Computed values

* Au4InSn3Sr2 in P-4m2, no. 115, Mg dopant on an In site, 1 out of 4: DFT-PBEsol substitution energy E_sub -0.43 eV
* Ta4WMo3 in Pmmm, neutral Mo vacancy (site 2 of 2), 32-atom cell, from the pure elements: PET-MAD-S 1.6 (machine-learned potential) defect formation energy 2.89 eV
* MoN6Nb2Zr3 in P-6m2, no. 187, O dopant on a N site (site 2 of 3), doped with 4.17% oxygen: HSEsol electronic DOS in a window of about ±0.4 eV centered on the Fermi energy 0.312 states/eV per atom
* wurtzite gallium(III) phosphide in P63mc, no. 186: vdW-DF2 average volume per atom 22.7 Å³ per atom [measured: GaP (F-43m): volume 20.24 Å³/atom (diffraction)]